Calculated properties

| formula | symmetry | case | functional | remark | result | lab value |
|---|---|---|---|---|---|---|
| monoclinic Sn2Mo2S5Se3 | Cm, no. 8 | - | r2SCAN+rVV10 | - | calculated widest gap near the Fermi level 0.334 eV; calculated gap between filled and empty levels 0.334 eV | - |
| monoclinic MgCdZnSe3 | Cm, no. 8 | neutral magnesium monovacancy (VMg), 36-atom simulation cell | DSH | - | calculated widest gap near the Fermi level 1.942 eV; net spin moment of the cell 2 μB; largest spin moment on one atom 0.384 μB | - |
| Y4N2S2Se | C2/m | - | SG4 | - | calculated widest gap near the Fermi level 1.325 eV; calculated gap between filled and empty levels 1.325 eV | - |
| monoclinic Pb6Cd2SeTe7 | Pm, no. 6 | neutral cadmium monovacancy (VCd) (next to 6 Te), 32-atom simulation cell | rev-vdW-DF2 | - | calculated widest gap near the Fermi level 0.521 eV; calculated gap between filled and empty levels 0.000 eV | - |
| Mg3BN3 | P4/mmm | C substituting for B, 1 in 8 | HSE06 | - | calculated widest gap near the Fermi level 0.934 eV; calculated gap between filled and empty levels 0.000 eV | - |
| In2GaAlO6 | P1 | neutral In vacancy (4-fold site), 30-atom cell | HSE06@PBE | doubtful | calculated widest gap near the Fermi level 1.379 eV | - |
| BaMgPF | P4/nmm | neutral Mg vacancy, 64-atom cell | MS0 | - | calculated widest gap near the Fermi level 1.779 eV; calculated gap between filled and empty levels 0.000 eV | - |
| tetragonal GaAl2P2Sb | I-4m2, no. 119 | indium atom occupying an aluminum lattice site (InAl), 1 out of 10 | r2SCAN | - | calculated widest gap near the Fermi level 1.263 eV; calculated gap between filled and empty levels 1.263 eV | - |
| orthorhombic Cd4SSe3 | Amm2, no. 38 | neutral cadmium monovacancy (VCd) (next to 2 S and 2 Se), 32-atom simulation cell | PBEsol | - | calculated widest gap near the Fermi level 0.785 eV; calculated gap between filled and empty levels 0.000 eV | - |
| Fr5AuBr4 | Fmmm | Se substituting for Br (site 2 of 2), 1 in 12 | r2SCAN0 | doubtful | calculated widest gap near the Fermi level 1.787 eV | - |
| beta-BeO | - | selenium atom occupying an oxygen lattice site (SeO), 1 out of 16 | AM05 | - | calculated widest gap near the Fermi level 5.140 eV; calculated gap between filled and empty levels 5.140 eV | undoped BeO (wurtzite, P63mc): band gap = 10.6 eV |
| 4H-ZnS | - | rhenium atom occupying a zinc lattice site (ReZn) (site 2 of 2), 1 out of 16 | HSE06 | - | calculated widest gap near the Fermi level 1.393 eV; calculated gap between filled and empty levels 0.000 eV | undoped ZnS (4H, P63mc): band gap = 3.85 eV |